Compound & Space group & System & experimental value & Method & Remark & Result \\
\hline
ZrSi2 & - & (001)-cut slab, ~9 Å thick, outermost Zr replaced by Hf & - & PBE & - & work function 4.37 eV \\
A-type Lu2O3 & - & - & Lu2O3 (I213): volume = 13.94 Å³/atom (diffraction) & r2SCAN & - & volume 12.7 Å³/atom \\
TiCrCo4 & F-43m & W substituting for Ti, 1 in 4 & - & PBE & - & substitution energy 1.02 eV \\
Na5ReO6 & No. 12 & - & - & PBEsol & doubtful & mean electron mass 1.53 m_e \\
rock-salt MgSe & Fm-3m & (110) surface, 7.8 Å film & - & vdW-DF & - & surface energy 0.71 J/m2 \\
rhombohedral LiNbO3(11-20) surface & No. 161 & 7.8 Å thick film & LiNbO3 (R3c): electron affinity = 1.5 eV & PBE & - & electron affinity 4.12 eV \\
AuCu3-type LuPd3 & - & neutral Lu-site vacancy, periodic cell with 32 atoms & - & PBEsol & doubtful & density of states within about 0.4 eV of the Fermi level 0.698 states/eV per atom \\
B1 LaSe(001) surface & - & 15.3 Å thick film & - & PBEsol & doubtful: it includes the strain energy of another functional's geometry & surface energy 0.58 J/m2 \\